DFT results

compound & symmetry & system & method & remark & result & experimental value \\
\hline
NbMnGa & P63/mmc & - & r2SCAN & doubtful & formation energy from the elements -0.3 eV atom⁻¹ & - \\
Co5Al6 intermetallic & Immm & - & r2SCAN+rVV10 & doubtful: it includes the strain energy of another functional's geometry & formation energy from the elements -0.5 eV atom⁻¹ & - \\
ordered Cs2AuAs0.5P0.5 & Amm2 & - & LDA & - & mh* (harmonic average over directions) 0.712 m_0 & - \\
Rh2CoAl3 intermetallic & P4/mmm & - & MACE-MPA-0 (machine-learned potential) & without LO-TO splitting & highest-frequency Γ mode without LO–TO splitting 359 cm^-1 & - \\
Ru5Au intermetallic & P4/mmm & cell parameters taken from Pt5Au & MS0 & - & density of states N(E) averaged over approximately EF ± 0.2 eV 1.155 states/eV per atom & - \\
C26H16O2 & P21/c & +3% biaxial strain in (010), no Poisson relaxation & LDA & - & calculated energy band gap 1.9 eV & - \\
AcCuF6 & R-3m & - & PBEsol & not the ground state; doubtful & mh* (harmonic average over directions) 1.526 m_0 & - \\
La2Co2Sn & R-3m & - & r2SCAN+rVV10 & - & V/N 28 Å³ per atom & - \\
C6H11NSe5 & P1 & - & rVV10 & doubtful & mh* (harmonic average over directions) 2.844 m_0 & - \\
iron zinc silicide (Fe6ZnSi) & R-3m & - & r2SCAN & - & ρ_calc 7.626 g/cm³; ⟨dNN⟩ 2.436 angstrom; lattice parameter along the a axis 4.052 angstrom; lattice constant c 19.69 angstrom; avg. NN distance at the Zn site (14 neighbors) 2.649 angstrom & - \\
tantalum niobium selenide (TaNbSe) & I4mm & - & r2SCAN+D3(BJ)+SOC & doubtful: it includes the strain energy of another functional's geometry & formation energy from the elements -0.6 eV atom⁻¹ & - \\
InAl3N3Sb & Cm & - & optB88-vdW & - & density of states N(E) averaged over approximately EF ± 0.2 eV 0.225 states/eV per atom & - \\
hafnium molybdenum sulfide (HfMo2S8) & P-3m1 & - & r2SCAN+D3(BJ) & - & CBM effective mass 0.75 m_0 & - \\
Ga6NAs5 & P3m1 & - & HSE06 & doubtful: it includes the strain energy of another functional's geometry & formation energy from the elements -0.3 eV atom⁻¹ & - \\
SrGeS3 & Pm-3m & - & vdW-DF2 & - & Poisson's ratio from the Hill-averaged bulk and shear moduli 0.305; polycrystalline longitudinal elastic wave velocity vl 4.663 km s⁻¹; polycrystalline shear wave velocity 2.469 km s⁻¹; θD^el 279.6 K & - \\
Al & Fm-3m & - & EAM (force field) & - & G_VRH 32.25 GPa; E_VRH 85.41 GPa; energy relative to the Pm-3n phase -1.36 meV atom⁻¹; Poisson's ratio from the Hill-averaged bulk and shear moduli 0.324; polycrystalline longitudinal elastic wave velocity vl 6.735 km s⁻¹; polycrystalline shear wave velocity 3.434 km s⁻¹ & shear modulus 26 GPa (typical value), Young's modulus 69 GPa (bulk), Poisson's ratio 0.34, longitudinal speed of sound 6.35 km/s (commercial purity 1100-O), transverse speed of sound 3080 m/s (mean value) \\
nickel lutetium sulfide (NiLu2S4) & Fd-3m & - & r2SCAN & not the ground state & magnetization M 0.3 Bohr magnetons per atom & - \\
HgClI & P21/m & - & r2SCAN+rVV10 & without LO-TO splitting & highest-frequency Γ mode without LO–TO splitting 283 cm^-1 & - \\
C2I4O2Pt2 & C2/c & at 2 GPa & r2SCAN+rVV10 & - & calculated energy band gap 1.7 eV & - \\
CdAl8 intermetallic & I4/mmm & - & r2SCAN & - & ρ_calc 3.634 g/cm³; ⟨dNN⟩ 2.805 angstrom; lattice parameter along the a axis 8.629 angstrom; lattice constant c 4.029 angstrom; avg. NN distance at the Cd site (12 neighbors) 2.906 angstrom & - \\
yttrium copper arsenide (Y2Cu4As5) & I4/mmm & +1.6% [110] uniaxial strain & PBEsol & - & V/N 17 Å³ per atom & - \\
BaEu4Y4 intermetallic & I4/mmm & - & HSE06 & - & magnetization M 3.6 Bohr magnetons per atom & - \\
ordered SrCuCrTe0.5S2.5 & Pm & - & WC & - & magnetization M 0.5 Bohr magnetons per atom & - \\
ordered NaBa0.5Sr0.5BO3 & C2/m & ordering with C2/m symmetry, 60% of pairs unlike & PBEsol & - & formation energy from the elements -2.6 eV atom⁻¹ & - \\